DFT results

β-triniobium octabromide
functional: LAK
atomic volume: 27.5 Å³/atom
experimental value: volume = 25.64 Å³/atom (diffraction)

manganese phosphorus trisulfide [C2/m]
functional: BEEF-vdW
atomic volume: 22.3 Å³/atom

chalcopyrite manganese germanium diphosphide
functional: B3LYP
atomic volume: 21.9 Å³/atom

tetragonal barium titanate [P4mm]
functional: rVV10
atomic volume: 13.3 Å³/atom
experimental value: volume = 12.86 Å³/atom (diffraction)

marcasite-type OsP2 [Pnnm]
functional: PBEsol
atomic volume: 14.6 Å³/atom
experimental value: volume = 14.64 Å³/atom (diffraction)

disilicon dinitride oxide [Cmc2₁]
functional: optB86b-vdW
atomic volume: 12.0 Å³/atom
experimental value: volume = 11.81 Å³/atom (diffraction)

lutetium monosilicide [Cmcm]
functional: vdW-DF-cx
atomic volume: 19.5 Å³/atom

KCu₄AsS₄ [P2₁]
functional: vdW-DF2
remark: it relaxed far from the starting structure
atomic volume: 22.7 Å³/atom
experimental value: volume = 19.65 Å³/atom (293 K, diffraction)